## ordered Mg0.25Zn0.75Se [#121], temperature: 300
DFT-PBEsol results
κ_lat,c (300 K, BTE, PBEsol): 11.52 W/(m K)

## Ca2ZnSe2S [#36], temperature: 300
DFT-PBEsol results
κ_lat,c (300 K, BTE, PBEsol): 2.63 W/(m K)

## Ag2AlBS4 [I-4], temperature: 300
DFT-PBEsol results
κ_lat,c (300 K, BTE, PBEsol): 1.13 W/(m K)

## Ba3Ta2O8 [#88], temperature: 300
DFT-PBEsol results
κ_lat,c (300 K, BTE, PBEsol): 1.36 W/(m K)

## ordered CdSe0.75S0.25 [#31], temperature: 300
DFT-PBEsol results
κ_lat,c (300 K, BTE, PBEsol): 6.84 W/(m K)

## Na2MgSiO4 [#7], temperature: 300
DFT-PBEsol results
κ_lat,c (300 K, BTE, PBEsol): 6.09 W/(m K)

## BaCu2O2 [#141], temperature: 300
DFT-PBEsol results
κ_lat,c (300 K, BTE, PBEsol): 1.79 W/(m K)

## CaMg2Bi2 [#164], temperature: 300
DFT-PBEsol results
κ_lat,c (300 K, BTE, PBEsol): 4.15 W/(m K)
measured: thermal conductivity 2.9 W/(m K) (polycrystal, 302 K, less the electrons' part)

## Ga4TiO8 [#12], temperature: 300, grain: 20
DFT-PBEsol results
κ_lat,c (300 K, BTE, PBEsol): 6.38 W/(m K)

## TiGeO4 [#65], temperature: 300, grain: 20
DFT-PBEsol results
κ_lat,c (300 K, BTE, PBEsol): 24.64 W/(m K)

## Cu2InBSe4 [I-4], temperature: 300
DFT-PBEsol results
κ_lat,c (300 K, BTE, PBEsol): 3.38 W/(m K)

## Ba2SnS4 [#14], temperature: 300
DFT-PBEsol results
κ_lat,c (300 K, BTE, PBEsol): 0.61 W/(m K)

## Cu2GaAlO4 [P-3m1], temperature: 300
DFT-PBEsol results
κ_lat,c (300 K, BTE, PBEsol): 48.86 W/(m K)

## chalcopyrite CuAlTe2, temperature: 300
DFT-PBEsol results
κ_lat,c (300 K, BTE, PBEsol): 11.67 W/(m K)
measured: thermal conductivity 0.032 W/(cm K) (chalcopyrite)

## BaAgSeF [#129], temperature: 300
DFT-PBEsol results
κ_lat,c (300 K, BTE, PBEsol): 0.79 W/(m K)

## stannite CuZn2InSe4, temperature: 300
DFT-PBEsol results
κ_lat,c (300 K, BTE, PBEsol): 9.13 W/(m K)

## Ag2CdSiTe4 [I-42m], temperature: 300
DFT-PBEsol results
κ_lat,c (300 K, BTE, PBEsol): 1.10 W/(m K)

## MgCdSn2P4 [#82], temperature: 300
DFT-PBEsol results
κ_lat,c (300 K, BTE, PBEsol): 12.70 W/(m K)

## OsSn [#198], temperature: 300
DFT-PBEsol results
κ_lat,c (300 K, BTE, PBEsol): 2.49 W/(m K)

## NdBiO3 [#161], temperature: 300
DFT-PBEsol results
κ_lat,c (300 K, BTE, PBEsol): 2.61 W/(m K)

## HgCd3S4 [Pmn21], temperature: 300
DFT-PBEsol results
κ_lat,c (300 K, BTE, PBEsol): 2.62 W/(m K)

## half-Heusler LaPdBi, temperature: 300
DFT-PBEsol results
κ_lat,c (300 K, BTE, PBEsol): 3.52 W/(m K)

## rocksalt PbSe, temperature: 300
DFT-PBEsol results
κ_lat,c (300 K, BTE, PBEsol): 1.90 W/(m K)
measured: thermal conductivity 1.7 W/(m K) (lattice part, approximate)

## RbSn3As3 [#62], temperature: 300
DFT-PBEsol results
κ_lat,c (300 K, BTE, PBEsol): 0.29 W/(m K)

## AgZnGaTe3 [C2221], temperature: 300
DFT-PBEsol results
κ_lat,c (300 K, BTE, PBEsol): 3.94 W/(m K)

## Sc3AlO6 [#36], temperature: 300
DFT-PBEsol results
κ_lat,c (300 K, BTE, PBEsol): 5.61 W/(m K)

## chalcopyrite MgSiAs2 [#122], temperature: 300
DFT-PBEsol results
κ_lat,c (300 K, BTE, PBEsol): 10.90 W/(m K)

## Mg2Si [#225], temperature: 300
DFT-PBEsol results
κ_lat,c (300 K, BTE, PBEsol): 10.60 W/(m K)
measured: thermal conductivity 7.9 W/(m K) (antifluorite, lattice part)

## Ti3SiO8 [#215], temperature: 300, grain: 20
DFT-PBEsol results
κ_lat,c (300 K, BTE, PBEsol): 3.82 W/(m K)

## ordered Mg0.5Zn0.5Te [#115], temperature: 300
DFT-PBEsol results
κ_lat,c (300 K, BTE, PBEsol): 8.30 W/(m K)

## Li2CaSiO4 [#121], temperature: 300
DFT-PBEsol results
κ_lat,c (300 K, BTE, PBEsol): 4.99 W/(m K)

## MgB4 [#62], temperature: 300
DFT-PBEsol results
κ_lat,c (300 K, BTE, PBEsol): 13.08 W/(m K)